First-principles data

RbCN (Pmmn) (on the lattice of KCN) was studied in DD-PBE0, where its calculated smallest direct gap equals 9.706 eV.
monoclinic Mg$_{3}$PBrI$_{2}$ (Pm) was studied in HSE06, where its calculated smallest direct gap equals 3.081 eV.
Within LDA, rhombohedral BaSrAsBr (R3m) is found to have a calculated smallest direct gap of 1.309 eV.
Cs3TaSeTe3 (R3m) was studied in PBEsol, where its calculated smallest direct gap equals 1.653 eV.
Within MGGAC, monoclinic LuS$_{2}$ (C2/m) is found to have a calculated smallest direct gap of 2.858 eV.
Within HSE06, rhombohedral PbHg$_{4}$S$_{4}$Se (R3m) is found to have a calculated smallest direct gap of 0.809 eV.
orthorhombic Na$_{4}$Br$_{2}$IClF$_{4}$ (Amm2) was studied in HSE06, where its calculated smallest direct gap equals 3.119 eV and its directional harmonic mean hole mass ⟨1/m$_{h}$*⟩⁻¹ equals 2.227 m₀.
Within WC, orthorhombic Ta$_{2}$O$_{5}$ (Cmmm) (under +4.5% shear between [001] and [100]) is found to have a calculated smallest direct gap of 2.683 eV. In the lab, unstrained Ta2O5 (Amm2) shows a band gap of 4.0 eV (powder, diffuse reflectance).
Al3ScO6 (R-3) was studied in PBEsol, where its calculated smallest direct gap equals 4.432 eV.
Within LDA, BeMgSn2P4 (I-42m) is found to have a calculated smallest direct gap of 0.724 eV.
wurtzite GaN (P63mc) was studied in DD-r²SCANH, where its calculated smallest direct gap equals 3.689 eV. Experiment gives GaN (P63mc) a band gap of 3.44 eV (hexagonal, 298 K).
Within HISS+SOC, tetragonal Y$_{2}$SiMoO$_{8}$ (I-4) is found to have a calculated smallest direct gap of 4.550 eV.
orthorhombic Cs$_{2}$Li$_{4}$AsSb (Pmm2) was studied in PBEsol+D3(BJ)+SOC, where its calculated smallest direct gap equals 0.847 eV.
monoclinic Cd$_{2}$Si$_{2}$PSbAs$_{2}$ (C2) (+2% uniaxial deformation along [010]) was studied in HSE06, where its calculated smallest direct gap equals 1.203 eV, its strain-induced change in total energy equals 2.093 meV/atom and its uniaxial stress σ (positive in tension) equals 1.381 GPa.
Within evGW@r²SCAN, In2BiSbS6 (Pmn21) (+1.5% biaxial strain in the (100) plane, other dimensions held) is found to have a calculated smallest direct gap of 2.803 eV.
Ge4SnSSe4 (R3m) was studied in PBEsol, where its calculated smallest direct gap equals 0.457 eV.